formula	space group	functional	volume [Å³ per atom]	measured
La2Pd8Si3As2	Cmce, #64	r2SCAN	18	-
ordered BeSn0.5Si0.5As2	Pc, #7	r2SCAN+rVV10	20	-
NiOsIr	Imm2	r2SCAN	13	-
Cu2Ta3HS6	P63/mcm, #193	r2SCAN+rVV10	15	-
Ba2SrO3 (barium strontium oxide)	Pnma, #62	HSE06	20	-
YInO2 (yttrium indium oxide)	R-3m, #166	r2SCAN+rVV10	16	-
Ag2MoO5	P-1	r2SCAN+U	14	-
MgGaAl intermetallic	Pnma, #62	r2SCAN	18	-
ErMn2Si2	I4/mmm	r2SCAN	15	-
MgAl2Te2S2	R-3m, #166	r2SCAN+rVV10	26	-
RhB8 (rhodium boride)	P-3m1, #164	r2SCAN	8	-
BaTh2S4 (barium thorium sulfide)	Cmcm, #63	r2SCAN	28	-
zinc fluorogermanate (ZnGeF6)	R-3, #148	r2SCAN	12	-
nickel(II) chromite (NiCr2O4)	R-3m, #166	r2SCAN+U	10	NiCr2O4 (I41/amd): volume 10.22 Å³/atom (200 K, diffraction)
tungstic oxide (WO3)	P-421m, #113	r2SCAN	14	WO3 (P21/c): volume 13.22 Å³/atom (diffraction)
IrCu2Be15	Imm2	r2SCAN	9	-